Task: estimate the DFT-r2SCAN result for BeEuO$_5$Ta (space group C2/c, monoclinic).
Answer: V/N 11.7 A^3/atom

Task: estimate the DFT-PBE result for CeGa (space group Cmcm, orthorhombic).
Answer: net magnetic moment μ 0.53 μ_B/atom

Q: What does PET-MAD, harmonic (on a structure that the potential relaxed and DFT didn't) give for Ta$_2$Tc$_3$Ti$_3$ (space group P4mm, tetragonal)?
A: The frequency of the softest zone-centre optic mode with a machine-learning interatomic potential (negative when imaginary) is 59 cm⁻¹, the ML-potential frequency of the top Gamma-point phonon excluding the LO shift is 288 cm⁻¹, the minimum phonon frequency over cell-doubling q-points with a machine-learned interatomic potential (negative values denote imaginary frequencies) is 23 cm⁻¹, the wavenumber of the largest imaginary mode from a machine-learned force field (written as negative, 0 if absent) is 0 cm⁻¹, the phonon ω$_{max}$ (MLIP) is 289 cm⁻¹ and the ⟨ω$_{ph}$⟩ (ML potential) is 180 cm⁻¹.

Task: estimate the r²SCAN+U result for AsBiCr$_2$O$_6$ (space group R3, rhombohedral).
Answer: ρ 5.69 g cm⁻³

Q: What does DFT-r2SCAN give for Pb2TiTcO6 (space group Pm)?
A: The V/N is 12.6 A^3/atom.

Q: What does DFT-PBE give for B$_{13}$Ta$_2$Zr$_5$ (space group P-6m2, hexagonal)?
A: The net magnetic moment μ is 0.00 μ_B/atom.

Task: estimate the DFT-r2SCAN result for CsCl-type ruthenium monosilicide.
Answer: net magnetic moment μ 0.00 μ_B/atom

Task: estimate the DFT-r2SCAN result for LiInSnO4 (space group Imma).
Answer: V/N 12.7 A^3/atom

Q: What does DFT-r2SCAN give for AuFe$_2$Mn (space group P4/nmm, tetragonal)?
A: The formation enthalpy is -0.04 eV per atom.

Task: estimate the DFT-r2SCAN result for CCo$_3$Sc (space group Pm-3m, cubic).
Answer: formation enthalpy -0.17 eV per atom

Q: What does r²SCAN+rVV10 give for Cs$_2$F$_9$Tl$_3$Zn$_2$ (space group I4/mmm, tetragonal)?
A: The ρ is 6.84 g cm⁻³, the formation energy ΔE$_{cp}$ relative to the most competing phases is 32 meV atom⁻¹ and the cohesive energy per atom is 3.70 eV per atom.

Experiment gives PbSe (Fm-3m) a band gap of 0.27 eV (powder, diffuse reflectance).
Task: estimate the DFT-HSE06 result for PbSe (space group P4/m).
Answer: calculated electronic band gap 0.52 eV

Task: estimate the DFT-r2SCAN result for CaFe$_2$O$_5$Pb (space group Amm2, orthorhombic).
Answer: net magnetic moment μ 0.00 μ_B/atom

Task: estimate the DFT-r2SCAN result for Ba$_2$O$_7$Ru$_2$ (space group C2, monoclinic).
Answer: maximum magnetic moment on an individual atom 1.27 Bohr magnetons, μ_0M_s 0.00 T and energy of the lowest non-ferromagnetic order relative to the ferromagnetic state -243 meV per magnetic atom

Q: What does r²SCAN+rVV10 give for niobium(III) iodide (space group Cc, monoclinic)?
A: The V/N is 34.5 A^3/atom.

Task: estimate the r²SCAN+rVV10 result for CsF$_6$FePd (space group Imma, orthorhombic).
Answer: V/N 16.4 A^3/atom

Task: estimate the r²SCAN+U result for Co$_3$K$_5$O$_8$ (space group I-4, tetragonal) (remark: the magnetic order is undecided).
Answer: μ_0M_s 0.25 T and energy of the lowest non-ferromagnetic order relative to the ferromagnetic state -206 meV per magnetic atom

Task: estimate the DFT-PBE result for F$_5$RbRe (space group C2/m, monoclinic).
Answer: magnetization μ_0M (PBE) 0.00 T

Q: What does an optimally tuned hybrid (PBE-based, with a spin-orbit correction) give for YOCl (space group R-3m)?
A: The calculated difference between the minimum direct gap and the fundamental gap with the optimally tuned hybrid functional is 0.54 eV.

Q: What does DFT-PBEsol give for cubic perovskite SrCrO3 (space group Pm-3m)?
A: The net magnetic moment μ is 0.00 μ_B/atom.

Q: What does DFT-PBE give for Na2FeNbO6 (space group R3)?
A: The net magnetic moment μ is 0.00 μ_B/atom.

Q: What does DFT-r2SCAN give for Mn$_2$P$_2$Rb (space group I4/mmm, tetragonal)?
A: The V/N is 22.4 A^3/atom.

Task: estimate the r²SCAN+U result for KMnO2 (space group I-42d).
Answer: ρ 3.59 g cm⁻³

Q: What does r²SCAN+rVV10 give for AlP3O9 (space group Pnma)?
A: The formation enthalpy is -2.56 eV per atom.